tetragonal AlB4N5 (space group I-4m2), P = 10 GPa by HSE06 hybrid DFT => computed band gap 4.6 eV
In5GaAs2Sb4 (space group C2), +3% biaxial strain in the (001) plane by HSE06 hybrid DFT => computed band gap 0.0 eV
tetragonal MgO2Zn (space group P-4m2), P = 1.5 GPa by GGA-PBEsol => computed band gap 1.9 eV; vs experiment: Mg0.5Zn0.5O (alloy): band gap 4.5 eV (film)
SiGe3C4 (space group P-43m) by GGA-PBEsol => computed band gap 1.6 eV
trigonal BaCdO2 (space group P3_121) by HSE06 hybrid DFT => computed band gap 3.0 eV
tetragonal Ge2Si3Sn (space group I-4m2), -2.4% strain applied along the [001] axis by B3LYP => computed band gap 1.2 eV
delafossite silver aluminate (space group R-3m), (10-10) biaxial strain, ε = +2.4% by B1WC => computed band gap 2.6 eV; vs experiment: unstrained AgAlO2 (R-3m): optical gap 3.6 eV (powder, diffuse reflectance)
Ga4CO4 (space group I-4) by r2SCAN meta-GGA => computed band gap 2.6 eV
orthorhombic SrAl2O4 (strontium aluminate) (space group Ama2) by HSE06 hybrid DFT => computed band gap 5.6 eV; vs experiment: SrAl2O4 (P21): band gap 6.5 eV
monoclinic Ge2HfO8Pb (space group C2/m), keeping the HfSnGe2O8 lattice by LAK => computed band gap 2.2 eV
chalcopyrite silver aluminum selenide by DD-r²SCANH => computed band gap 2.6 eV; vs experiment: band gap 2.55 eV
monoclinic BrClF4HfK2 (space group Cm), P = 1.5 GPa by r2SCAN meta-GGA => computed band gap 5.7 eV
trigonal CdMgSTe (space group P3m1) by r²SCANh => computed band gap 1.7 eV
cubic Cl6K2LiTl (space group Fm-3m) by HSE06 hybrid DFT => computed band gap 2.9 eV
CdPb3Sn2Se4Te2 (space group C2) by GW (G0W0@r²SCAN) => computed band gap 0.4 eV
rhombohedral Al5InP6 (space group R3) by WC => computed band gap 1.8 eV